Computed values

crystal & symmetry & system & theory & result & lab value \\
\hline
SrAg$_{4}$In & #216 & - & rev-vdW-DF2 & ΔE$_{f}$ -0.23 eV/atom & - \\
Y$_{3}$Ru$_{2}$Ni & #123 & +2% biaxial strain in the (110) plane & SevenNet-0 (machine-learned potential) & mean atomic volume 20.1 Å³ per atom & - \\
BaZnO2 & P3121 & - & rigid-ion Morse (force field) & mean atomic volume 17.1 Å³ per atom & volume 16.84 Å³/atom (diffraction) \\
KCu$_{2}$As$_{2}$ & #139 & - & SG4 & mean atomic volume 18.2 Å³ per atom & - \\
Nb$_{3}$W & #223 & +3.38% shear strain between [001] and [110] & PET-OMat-S (machine-learned potential) & lowest zone-center optical phonon frequency (negative if imaginary) 103.0 cm⁻¹ & - \\
Ga$_{4}$AlP$_{2}$Bi$_{3}$ & #160 & - & r²SCAN & average DOS within approximately ±0.2 eV of the Fermi level 0.070 states/eV per atom & - \\
CaCd2Zn2Te5 & R3m & +0.75% uniaxial strain along [0001] & OFR2 & calculated energy gap 0.87 eV & - \\
ordered Zn$_{0.5}$Cd$_{0.5}$Se & #26 & - & PET-OMat-S (machine-learned potential) & mean atomic volume 26.6 Å³ per atom & - \\
CaTiPd2 & P4/mmm & on the lattice of CaTiNi2 & PBEsol & average DOS within approximately ±0.2 eV of the Fermi level 0.928 states/eV per atom; Drude ħω_p (rms average over x, y and z) 4.628 eV; in-plane Drude plasma frequency 5.017 eV; intraband plasma frequency ω$_{p}$ (E ∥ c) 3.729 eV; direction-averaged ρλ 9.585 10⁻¹⁶ Ω m²; basal-plane ρλ 8.920 10⁻¹⁶ Ω m² & - \\
CsClF$_{6}$ & #148 & - & SevenNet-l3i5 (machine-learned potential) & ΔE$_{f}$ -1.28 eV/atom & - \\
WNi & #123 & - & LAK & mean atomic volume 13.5 Å³ per atom & - \\
La$_{4}$Sc$_{2}$O$_{9}$ & #156 & - & r2SCANh & calculated E$_{g}$^dir 4.537 eV & - \\
Al2AsSb & P-4m2 & - & PBEsol & incompressibility 62 GPa & - \\
Ag$_{2}$CdGeTe$_{2}$Se$_{2}$ & #5 & -1.5% biaxial strain in the (100) plane & HSE06 & calculated energy gap 0.75 eV & - \\
ThN & #225 & on the lattice of ScN & HSE06 & calculated energy gap 0.00 eV & - \\
NbPt$_{3}$ & #221 & +1% biaxial strain in the (001) plane & r²SCAN & calculated energy gap 0.00 eV & - \\